trigonal Ga1 In3 S1 Se3 (space group P3m1); PET-OMat-S+D3(BJ) (machine-learned potential) (remark: without LO-TO splitting); top zone-centre optical mode: 278 1/cm
tetragonal C1 Ge1 Si2 (space group P-4m2), (001) in-plane biaxial strain of -1%; PET-OMAD-S (machine-learned potential) (remark: without LO-TO splitting); top zone-centre optical mode: 640 1/cm
cubic Au1 Ti1 (space group Pm-3m), in the TiZn lattice; DFT-PBE (remark: without LO-TO splitting); top zone-centre optical mode: 186 1/cm
GaSb-I; WC (remark: without LO-TO splitting); top zone-centre optical mode: 224 1/cm [measured: highest zone-centre phonon 226 cm⁻¹ (by Raman scattering, on a bulk sample)]
trigonal Br1 P1 Ti1 (space group P3m1), (0001) biaxial strain, ε_∥ = -1.5%, ε_⊥ = 0; PBE+D3(BJ) (remark: without LO-TO splitting); top zone-centre optical mode: 400 1/cm
tetragonal O2 Ti1 (space group P42/nmc), P = 8 GPa; BLYP (remark: without LO-TO splitting); top zone-centre optical mode: 668 1/cm [measured: O2 Ti1 (rutile, P42/mnm) at ambient pressure: highest zone-centre phonon 826 cm⁻¹ (Raman)]
trigonal ordered Ge0.75Si0.25 (space group P3m1); optB86b-vdW (remark: without LO-TO splitting); top zone-centre optical mode: 383 1/cm
trigonal Ga2 O6 Sc1 Y1 (space group P-3m1); SevenNet-0 (machine-learned potential) (remark: without LO-TO splitting); top zone-centre optical mode: 668 1/cm
orthorhombic O4 Si1 Ti1 (space group Pmc21); MACE-MPA-0 (machine-learned potential) (remark: without LO-TO splitting); top zone-centre optical mode: 1068 1/cm
cubic K1 O6 Te2 (space group Fd-3m); DFT (r2SCAN) (remark: without LO-TO splitting); top zone-centre optical mode: 600 1/cm
tetragonal Ba2 O6 Sn1 Zr1 (space group P4/mmm), (001) in-plane biaxial strain of +0.5%; rigid-ion Morse (force field) (remark: without LO-TO splitting); top zone-centre optical mode: 818 1/cm
trigonal As1 F1 Mg1 Zn1 (space group P3m1); SevenNet-0 (machine-learned potential) (remark: without LO-TO splitting); top zone-centre optical mode: 287 1/cm
Ca2GaGe (space group Amm2); PET-OMAD-S (machine-learned potential) (remark: without LO-TO splitting); top zone-centre optical mode: 214 1/cm
beta-LiAl, uniaxially strained by +3% along [001], zero transverse strain; DFT-PBE (remark: without LO-TO splitting); top zone-centre optical mode: 348 1/cm
rhombohedral Mg1 N2 Sn1 (space group R3m); DFT (LDA) (remark: without LO-TO splitting); top zone-centre optical mode: 666 1/cm
cubic InN; SCAN (remark: without LO-TO splitting); top zone-centre optical mode: 487 1/cm [measured: InN (F-43m): highest zone-centre phonon 457 cm⁻¹ (film, Raman scattering)]
rhombohedral Al1 O3 Y1 (space group R3m); SevenNet-0 (machine-learned potential) (remark: without LO-TO splitting); top zone-centre optical mode: 676 1/cm
trigonal ordered Cd0.5Zn0.5Te (space group P3m1), (0001) in-plane biaxial strain of -1.5%; DFT (LDA) (remark: without LO-TO splitting); top zone-centre optical mode: 184 1/cm
wurtzite CdSe (space group P63mc), (0001) biaxial strain, ε_∥ = +1.6%, ε_⊥ = 0; PW91 (remark: without LO-TO splitting); top zone-centre optical mode: 176 1/cm
ordered Zr0.5Ti0.5Te2, 2D form, +1.2% in-plane biaxial strain; DFT-PBEsol (remark: without LO-TO splitting); top zone-centre optical mode: 246 1/cm
orthorhombic O2 Sn1 (space group Pbcn), in the TiO2 lattice; MACE-MPA-0 (machine-learned potential) (remark: without LO-TO splitting); top zone-centre optical mode: 837 1/cm [measured: unstrained O2 Sn1 (P42/mnm): highest zone-centre phonon 781 cm⁻¹ (Raman)]
YNbO4 (space group Cmmm), at 1.5 GPa; MACE-MPA-0 (machine-learned potential) (remark: without LO-TO splitting); top zone-centre optical mode: 751 1/cm [measured: YNbO4 (M fergusonite (monoclinic), C2/c) at ambient pressure: highest zone-centre phonon 832 cm⁻¹ (Raman-active modes only, Raman spectroscopy)]
orthorhombic Cd1 Cu2 O4 Sn1 (space group Imm2); MACE-MPA-0 (machine-learned potential) (remark: not the ground state; without LO-TO splitting); top zone-centre optical mode: 525 1/cm
trigonal Al1 Ga2 In3 P6 (space group P31m), (0001) in-plane biaxial strain of -2%; DFT-PBEsol (remark: without LO-TO splitting); top zone-centre optical mode: 419 1/cm